MACE-MPA-0 (machine-learned potential) gives In$_5$GaSbAs$_5$ (P3m1, trigonal) a formation energy of -0.23 eV per atom. PBE predicts that LiFeH$_4$ (Cmmm, orthorhombic) has a formation energy of 0.07 eV per atom. PBEsol gives Hg$_3$Zn$_3$STe$_5$ (P3m1, trigonal) a formation energy of -0.23 eV per atom. PBE+U predicts that SrNi$_4$O$_7$ (C2/c, monoclinic) has a formation energy of -1.22 eV per atom. PBEsol gives HfWTi$_2$O$_8$ (C222, orthorhombic) a formation energy of -2.89 eV per atom. In the lab, SrTiO3 (Pm-3m) shows a formation enthalpy of -1671 kJ/mol (298 K, Kubaschewski's thermochemical tables). vdW-DF gives tetragonal SrTiO$_3$ a formation energy of -3.47 eV per atom. PET-OMat-S (machine-learned potential) predicts that PtPdNi$_2$Ge$_4$ (Pm, monoclinic) has a formation energy of -0.37 eV per atom. PBE predicts that In$_2$GaAlO$_6$ (Cm, monoclinic) (remark: doubtful: it includes the strain energy of another functional's geometry) has a formation energy of -1.82 eV per atom. PBE gives Ge3Sn3N8 (Pm) a formation energy of 0.22 eV per atom. PBE+U gives TlNiHf$_2$F$_{11}$ (P$\bar{1}$, triclinic) a formation energy of -3.51 eV per atom. PBEsol gives CaZnO$_2$ (P$\bar{6}$m2, hexagonal) a formation energy of -2.09 eV per atom. MACE-MPA-0 (machine-learned potential) gives SnSi$_3$Ge$_4$ (I$\bar{4}$2m, tetragonal) a formation energy of 0.06 eV per atom. TPSS predicts that Sn7Ge3C2 (P3m1) (remark: doubtful: it includes the strain energy of another functional's geometry) has a formation energy of 0.49 eV per atom. PBE predicts that Mn$_2$NiAuBi$_2$ (R3m, rhombohedral) has a formation energy of 0.09 eV per atom. PBE gives Ta$_6$AlSiC$_4$ (P$\bar{6}$m2, hexagonal) a formation energy of -0.59 eV per atom. revPBE predicts that Zn$_2$PdAl (F$\bar{4}$3m, cubic) has a formation energy of -0.32 eV per atom. PBEsol gives Sc$_5$Al$_2$P$_7$ (C2/m, monoclinic) a formation energy of -1.14 eV per atom. When ZnTe (F-43m) is measured, the formation enthalpy is -28.1 kcal/mol (298 K). r2SCAN+D3(BJ) predicts that ZnTe (R3m) (remark: doubtful: it includes the strain energy of another functional's geometry) has a formation energy of -0.54 eV per atom. PBEsol gives Ru$_3$Ni (P$\bar{6}$m2, hexagonal) a formation energy of 0.07 eV per atom. MACE-MPA-0 (machine-learned potential) predicts that Sn$_2$HfGeSi$_2$N$_8$ (Cm, monoclinic) has a formation energy of -0.41 eV per atom. PBE gives Hf$_2$Co$_3$Pt$_3$B$_2$ (P4mm, tetragonal) a formation energy of -0.53 eV per atom. PBE+U predicts that Li$_4$Eu$_7$Hg$_4$Ge$_{10}$ (Cmmm, orthorhombic) has a formation energy of -0.49 eV per atom. PBE predicts that Tb$_5$Pr$_4$Fe$_4$Hg$_5$ (P4/mmm, tetragonal) has a formation energy of -0.15 eV per atom. PBE predicts that Ba$_2$LaCu$_2$VO$_8$ (P4/mmm, tetragonal) (remark: doubtful: it includes the strain energy of another functional's geometry) has a formation energy of -2.28 eV per atom.